[HSEsol] Nd2ZnVO6 in P4/mmm, tetragonal: net magnetization = 0.70 μ_B/atom
[WC] Ti3C2Si in P63/mmc (remark: doubtful: it includes the strain energy of another functional's geometry): formation energy from the elements = -0.96 eV per atom
[PBEsol] Pd3Nb2S8 in Pbam, orthorhombic, -2.25% (001) biaxial strain: calculated band gap Eg = 0.53 eV
[PBE+U] PbV2P4O14 in P-1, triclinic: net magnetization = 0.19 μ_B/atom
[PBE+U] Sr4V2AgO9 in Fmm2: unit cell dimension a = 5.478 Å, b-axis length = 29.93 Å, cell parameter along the c axis = 5.501 Å
[PBE+D3(BJ)] ordered Hf0.5Zr0.5Cl4 in P2, monoclinic (remark: doubtful): average electron effective mass = 5.99 m_e
[LDA] ordered Mg0.5Cd0.5Ga2O4 in F-43m, cubic: shear modulus (VRH average) = 66.59 GPa, VRH-averaged elastic modulus E = 178.2 GPa, C11 = 233.1 GPa, C12 = 158.4 GPa, C44 = 98.04 GPa
[revTPSS] PdSeS in Pca21, orthorhombic, [010], [001] shear strain component = +3.38%: calculated band gap Eg = 0.00 eV; vs experimental value: unstrained PdSeS (alloy, Pbca): band gap = 0.65 eV
[AM05] CoCuGeSi in Pmc21, orthorhombic, +1.2% [010] uniaxial strain: volume = 12.9 Å3/atom
[PBE] TiCrSe2 in P-3m1 (remark: doubtful): largest atomic spin magnetic moment = 3.430 μB
[PBEsol] NiCuIn2 in P2/m, monoclinic: mean bond length between the Cu site and its 10 nearest neighbours = 2.646 Å
[PBEsol] Al5InSb4As2 in Cm: volume = 27.8 Å3/atom
[HSE06] CuP2BiSe6 in P-31c, trigonal: calculated direct band gap = 1.580 eV; vs experimental value: band gap = 1.2 eV (powder, 295 K, diffuse reflectance)
[PET-OMat-S (machine-learned potential)] C15 ScNi2: volume = 13.7 Å3/atom; vs experimental value: volume = 13.72 Å³/atom (diffraction)
[PBEsol] Cr2NbMoN4 in P3m1, trigonal, +1.5% (0001) biaxial strain: unit cell dimension a = 2.823 Å, cell parameter along the c axis = 10.74 Å, mass per unit volume = 7.812 g/cm3, avg. NN distance rNN = 2.085 Å, shortest Cr–neighbor distance in the first coordination shell = 2.033 Å, longest Cr–neighbour distance in the first coordination sphere = 2.082 Å
[r2SCAN] HfSi3O8 in P-4m2: volume = 19.7 Å3/atom
[rigid-ion Morse (force field)] BaSr2MgSi2O8 in P-3m1, trigonal (remark: without LO-TO splitting): highest Γ-point phonon frequency = 935 cm^-1
[HSE06@PBE] ordered In0.25Ga0.75P0.75As0.25 in Cm, monoclinic, -2% (001) biaxial strain: calculated band gap Eg = 1.76 eV
[PBEsol] V4Al2CO in P-3m1: formation energy from the elements = -0.82 eV per atom
[AM05] La2RuAlO6 in I4/m, tetragonal: electronic DOS in a window of about ±0.2 eV centered on the Fermi energy = 0.457 states/eV per atom, spin polarization near EF = -82.31 %, largest atomic spin magnetic moment = 0.696 μB
[PBE] epsilon-FeSi in P213, cubic, +1.6% [001] uniaxial strain (remark: without LO-TO splitting): highest Γ-point phonon frequency = 463 cm^-1; vs experimental value: unstrained FeSi (cubic B20, P213): highest zone-centre phonon = 436 cm⁻¹ (Raman scattering)
[PET-OMat-S (machine-learned potential)] Ge2Y2Te5 in P-3m1, trigonal: volume = 32.9 Å3/atom
[PBEsol] MgZn6O7 in C2/m, +2.4% uniaxial strain along [010]: volume = 9.8 Å3/atom
[PBE] Hg4SSe2Te in P3m1 (remark: without LO-TO splitting): highest Γ-point phonon frequency = 226 cm^-1